Calculated properties

formula & symmetry & case & method & remark & result & experimental value \\
\hline
NaSnAs & No. 156 & - & DFT-HSE06 & - & calculated minimum direct band gap 1.244 eV; mh* (harmonic average over directions) 0.397 m_0; GH 15.87 GPa; polycrystalline Young's modulus (Hill) 40.31 GPa; second-order elastic constant C11 74.56 GPa; second-order elastic constant C12 20.23 GPa & NaSnAs (P63mc): smallest direct gap 0.76 eV (powder, diffuse reflectance) \\
LiCd2GaO4 & No. 121 & on the lattice of LiZn2GaO4 & DFT-HSE06 & - & calculated minimum direct band gap 2.588 eV & - \\
Pb5HgSe6 & No. 12 & - & DFT-PBEsol & doubtful: the gap is so narrow that the bands may be crossed or inverted & calculated minimum direct band gap 0.576 eV & - \\
Ca2SnO4 & No. 55 & -1.5% biaxial strain in the (001) plane & DFT-PBEsol & - & calculated minimum direct band gap 2.902 eV & unstrained Ca2SnO4 (Pbam): band gap 5.05 eV \\
CaMgTe2 & R-3m & - & WC & - & calculated minimum direct band gap 2.234 eV & - \\
zircon-type YVO4 & - & at 1.5 GPa & GLLB-SC & - & calculated minimum direct band gap 4.912 eV & YVO4 (I41/amd) at ambient pressure: band gap 3.8 eV \\
Cu4ZrS4 & No. 121 & - & HSE12s & - & calculated minimum direct band gap 3.261 eV & - \\
NaCdIrH6 & No. 216 & - & DFT-PBEsol & - & calculated minimum direct band gap 3.650 eV & - \\
InGa4AlAs6 & No. 156 & - & DFT-HSE06 & - & calculated minimum direct band gap 1.059 eV & - \\
ordered Cd0.5Hg0.5S & No. 115 & at 2 GPa & M06-HF & - & calculated minimum direct band gap 5.834 eV & - \\
Al4NPAs2 & No. 38 & - & HISS & - & calculated minimum direct band gap 0.403 eV; mh* (harmonic average over directions) 0.311 m_0 & - \\
In3GaAs3Sb & R3m & - & HISS & - & calculated minimum direct band gap 0.737 eV; mh* (harmonic average over directions) 0.111 m_0 & - \\